[GGA-PBEsol] Ga6NP2As3 (P3m1, trigonal) (remark: without LO-TO splitting): highest Γ-point phonon frequency = 573 1/cm
[PET-OMAD-S (machine-learned potential)] ordered Ge0.5Si1.5C3 (Cm, monoclinic) (remark: without LO-TO splitting): highest Γ-point phonon frequency = 1038 1/cm
[HSE] Cu2PbSrP2 (P-3m1, trigonal), on the lattice of SrPbCu2As2 (remark: without LO-TO splitting): highest Γ-point phonon frequency = 205 1/cm
[MACE-MPA-0 (machine-learned potential)] ZrSc4Zn (P4/mmm, tetragonal) (remark: without LO-TO splitting): highest Γ-point phonon frequency = 171 1/cm
[r²SCAN] LuLaZnSiO6 (R3, rhombohedral) (remark: without LO-TO splitting): highest Γ-point phonon frequency = 752 1/cm
[r²SCAN] LuSrO4 (Cm, monoclinic) (remark: doubtful: a missing or small moment may come from starting with too little spin, or none; without LO-TO splitting): highest Γ-point phonon frequency = 1026 1/cm
[GGA-PBEsol] Al2AgS3I (Cm, monoclinic) (remark: without LO-TO splitting): highest Γ-point phonon frequency = 454 1/cm
[r²SCAN+rVV10] HfSTe (P6_3mc, hexagonal) (remark: without LO-TO splitting): highest Γ-point phonon frequency = 285 1/cm
[HSE] In2Al2N2PAs (Pmm2, orthorhombic), +2% biaxial strain in the (100) plane, other dimensions held (remark: without LO-TO splitting): highest Γ-point phonon frequency = 522 1/cm
[GGA-PBEsol] TaMo3CN (Imm2) (remark: without LO-TO splitting): highest Γ-point phonon frequency = 695 1/cm
[r²SCAN] K3MgCdBiO6 (C2) (remark: without LO-TO splitting): highest Γ-point phonon frequency = 527 1/cm
[GGA-PBEsol] Sr2MnO4 (I4/mmm), -1.2% biaxial strain in the (100) plane (remark: not the ground state; without LO-TO splitting): highest Γ-point phonon frequency = 563 1/cm
[PET-MAD-S 1.6 (machine-learned potential)] LuFrSe2 (P6_3/mmc, hexagonal) (remark: without LO-TO splitting): highest Γ-point phonon frequency = 167 1/cm
[MACE-MPA-0 (machine-learned potential)] CdNiNb (F-43m, cubic) (remark: without LO-TO splitting): highest Γ-point phonon frequency = 205 1/cm
[GGA-PBEsol] HfOTe (P4/nmm, tetragonal) (remark: without LO-TO splitting): highest Γ-point phonon frequency = 565 1/cm
[PET-OMAD-S+D3(BJ) (machine-learned potential)] Na3AsS4 (Pmn21) (remark: without LO-TO splitting): highest Γ-point phonon frequency = 425 1/cm
[PET-MAD-S 1.6 (machine-learned potential)] BaCaF4 (Cmc21) (remark: without LO-TO splitting): highest Γ-point phonon frequency = 440 1/cm
[HSE] ThCr2Si2-type Co2SrSi2, -1% biaxial strain in the (001) plane (remark: without LO-TO splitting): highest Γ-point phonon frequency = 419 1/cm
[r²SCAN] LuLi2O6Br (R-3, rhombohedral), at 8 GPa (remark: doubtful: two programs disagree under PBEsol; without LO-TO splitting): highest Γ-point phonon frequency = 745 1/cm
[rVV10] 3R-WS2 (R3m), +4.5% shear strain between [11-20] and [0001] (remark: without LO-TO splitting): highest Γ-point phonon frequency = 412 1/cm [experimental value: unstrained WS2 (P63/mmc): highest zone-centre phonon = 438.3 cm⁻¹ (powder, 300 K, infrared reflectance)]
[r²SCAN] GdSF (P4/nmm, tetragonal) (remark: without LO-TO splitting): highest Γ-point phonon frequency = 361 1/cm
[MACE-MPA-0 (machine-learned potential)] ScGdO3 (Pnma, orthorhombic), -3% uniaxial strain along [001] (remark: without LO-TO splitting): highest Γ-point phonon frequency = 641 1/cm [experimental value: unstrained ScGdO3 (Pnma): highest zone-centre phonon = 669 cm⁻¹ (single crystal, polarized Raman scattering at room temperature)]
[GGA-PBEsol] WMoPt2 (P4/mmm), on the lattice of WMoRh2 (remark: without LO-TO splitting): highest Γ-point phonon frequency = 249 1/cm
[PET-OMAD-S (machine-learned potential)] ordered Nb0.5Ta0.5C (P4mm, tetragonal) (remark: without LO-TO splitting): highest Γ-point phonon frequency = 638 1/cm
[GGA-PBEsol] ordered Hg0.75Zn0.25Se (R3m, rhombohedral), -1% biaxial strain in the (11-20) plane (remark: without LO-TO splitting): highest Γ-point phonon frequency = 217 1/cm
[HSE03] Au2Se (P-3m1) (remark: without LO-TO splitting): highest Γ-point phonon frequency = 130 1/cm
[LDA] Cu2Ag (Fd-3m) (remark: without LO-TO splitting): highest Γ-point phonon frequency = 370 1/cm
[HSE] AlTiSc2 (Fm-3m, cubic) (remark: doubtful; without LO-TO splitting): highest Γ-point phonon frequency = 269 1/cm
[r²SCAN+D4] Cu2SrO2 (I4_1/amd, tetragonal), +1% uniaxial strain along [001] (remark: without LO-TO splitting): highest Γ-point phonon frequency = 606 1/cm
[MACE-MPA-0 (machine-learned potential)] YbIn2Sb2 (P-3m1) (remark: without LO-TO splitting): highest Γ-point phonon frequency = 122 1/cm
[PET-MAD-S 1.6 (machine-learned potential)] AlHf4PC2 (P-6m2, hexagonal), on the lattice of Hf4InPC2 (remark: without LO-TO splitting): highest Γ-point phonon frequency = 543 1/cm
[GGA-PBEsol] Mn3HgS3Te (Pmm2), on the lattice of Mg3HgS3Te (remark: without LO-TO splitting): highest Γ-point phonon frequency = 262 1/cm